r2SCAN, from the optical spectrum predicts that Nd3ON2 (space group Immm, no. 71) has a ħω_p (Drude) of 4.93 eV. r2SCAN+rVV10 predicts that Sr2LaO3 (space group P-3m1, no. 164) has a G-modulus of 62 GPa and a Young's modulus E of 157 GPa. DFT-r2SCAN predicts that Ba8MnGe (space group P4/nmm, no. 129) (wavelength: 555, thickness: 10) has a b* of 12, a C*ab of 12, an α_sol (flat surface) of 50 %, a daylight transmittance at a film thickness of 10 nm of 49 %, a bandwidth of hyperbolic dispersion of 0.00 eV and a reflectance difference between polarizations at 555 nm of 4 points. phonons at Γ and the response to a field (r2SCAN) predicts that CuAu-ordered Ga2AsP (space group P-4m2, no. 115) has an ε_static as supplied to AMSET of 12.3 and an effective PO phonon energy ħω_PO of 42 meV. full matrix elements in PBEsol, on HSE06's bands gives CuBe2BSe4 (space group I-42m) (carriers: electrons) an electron mobility calculated with full electron–phonon matrix elements of 400 cm²/Vs. r2SCAN+rVV10 predicts that MoTe3O9 (space group P31c) has a volumetric mass density of 5.75 g/cm^3, an energy relative to competing phases of 32 meV atom⁻¹ and a crystal binding energy relative to isolated atoms of 4.39 eV/atom. r2SCAN+rVV10 gives KAgTe (space group P63/mmc, no. 194) a volumetric mass density of 4.95 g/cm^3, an energy relative to competing phases of -32 meV atom⁻¹ and a crystal binding energy relative to isolated atoms of 2.94 eV/atom. DFT-HSE06 predicts that BiInO3 (space group R3c) has a computed direct gap Eg^dir of 4.54 eV, a computed band gap with SOC of 4.01 eV, a volumetric mass density of 8.42 g/cm^3 and an energy relative to competing phases of 42 meV atom⁻¹. DFT-r2SCAN gives ZrPd5Si (space group P4/mmm, no. 123) a magnetic moment per atom of 0.00 μB/atom. DFT-r2SCAN predicts that SrLa2O4 (space group I-42d) has a volume of 15.3 Å3/atom. DFT-r2SCAN predicts that the (112) surface of Mo2TcSi (space group P42/mmc) has a surface energy σ of 2.65 J/m^2. DFT-HSE06 predicts that Na2SeS4 (space group Pnma, no. 62) has a computed electronic band gap of 2.38 eV. DFT-r2SCAN gives NaTeO3 (space group R3, no. 146) a volume of 12.6 Å3/atom. DFT-r2SCAN gives Ga6ON5 (space group P3m1, no. 156) (substrate: GaN(0001)) a misfit strain for the best simple lattice match to GaN(0001) of 0.7 %, an in-plane strain for the best match to the GaN(0001) substrate without symmetry breaking of 0.7 %, an epitaxial strain on GaN(0001) (best simple symmetry-preserving lattice match) of 0.7 % and a minimum matching area on GaN(0001) within 2% lattice mismatch of 9 Å². In experiments on ZnTiO3 (R-3), the band gap is 3.06 eV. DFT-HSE06 gives ilmenite-type ZnTiO3 (space group R-3, no. 148) a computed electronic band gap of 4.86 eV. DFT-r2SCAN gives HfB (space group I41/amd) a magnetic moment per atom of 0.00 μB/atom. r2SCAN+U gives CuPd4O5 (space group Ama2, no. 40) a volume of 12.2 Å3/atom. DFT-r2SCAN predicts that LiCu2O3 (space group Pmmn) has a G-modulus of 47 GPa and a Young's modulus E of 118 GPa. When PbZrO3 (Pbam) is measured, the density is 8.3 g/cm³. r2SCAN+rVV10 predicts that PbZrO3 (space group R3c) has a volumetric mass density of 8.04 g/cm^3, an energy relative to competing phases of 27 meV atom⁻¹ and a crystal binding energy relative to isolated atoms of 6.29 eV/atom. rev-vdW-DF2 predicts that Bi2Sb4Te9 (space group P-3m1, no. 164) has a formation energy from the elements of -0.15 eV/atom. r2SCAN+rVV10 predicts that TmZrPtAgSn2 (space group R3m, no. 160) has a bulk modulus of 113 GPa. r2SCAN+rVV10, with independent particles gives Ag8Os13Te26 (space group C2/m, no. 12) (gap: HSE06, wavelength: 365, period: 100, width: 30, height: 150) a film n at 365 nm of 3.46 and an extinction coefficient κ of the film at a wavelength of 365 nm of 2.36. DFT-r2SCAN gives Ti2NbZnB4 (space group P-6m2, no. 187) a volumetric mass density of 5.64 g/cm^3, an energy relative to competing phases of 136 meV atom⁻¹, a crystal binding energy relative to isolated atoms of 5.99 eV/atom and a DOS at the Fermi level of 0.34 per eV per atom. DFT-r2SCAN predicts that Ca3MgZn6N6F2 (space group R3m, no. 160) has a magnetic moment per atom of 0.00 μB/atom. DFT-r2SCAN gives a (001) slab of Na2Cd3SnO6 (space group Fddd, no. 70) a surface energy σ of 0.87 J/m^2. DFT-r2SCAN gives CaPt3O7 (space group R-3, no. 148) a computed electronic band gap of 1.96 eV. DD-RSH-CAM with spin-orbit coupling predicts that BeGaAsTe (space group P3m1, no. 156) has a computed electronic band gap of 1.57 eV. DFT-r2SCAN predicts that PdBr2 (space group R-3) has a bulk modulus of 9 GPa. Boltzmann equation in r2SCAN, with Hf's mass set to 48.6 predicts that Mg6HfV2O10 (space group P21/m, no. 11) (temperature: 300, mass of: Hf, mass: 48.6) (remark: without scattering by spins) has a κl,avg (300 K, BTE, r2SCAN, mass of one element modified) of 11.26 W/(m K), a largest eigenvalue of κ_lat (r2SCAN, phonon BTE, T = 300 K, one element's mass altered) of 16.22 W/(m K), a r2SCAN BTE phonon thermal conductivity κph in the direction of poorest heat conduction at 300 K, with one element assigned a different mass of 4.71 W/(m K), a κL,max/κL,min at 300 K (r²SCAN, BTE, mass of one element modified) of 3.45, a mean phonon thermal conductivity of the isotopically pure crystal at 300 K from the Boltzmann transport equation in r2SCAN, with the mass of one element altered of 11.87 W/(m K) and an a-axis lattice thermal conductivity κ_lat at 300 K with mass substitution on one element (r2SCAN, phonon BTE) of 12.80 W/(m K). DFT-r2SCAN predicts that TiTa2O6 (space group P42/mnm, no. 136) (spin polarisation off) has a volume of 11.4 Å3/atom. In the lab, In2S3 (beta, tetragonal, I41/amd) shows a band gap of 2.0 eV (single crystal, optical absorption). DFT-HSE06 gives In2S3 (space group Fddd, no. 70) a computed electronic band gap of 1.84 eV. r2SCAN+rVV10 predicts that the (0001) surface of CuTe2 (space group P-3m1) has a surface energy σ of 0.41 J/m^2.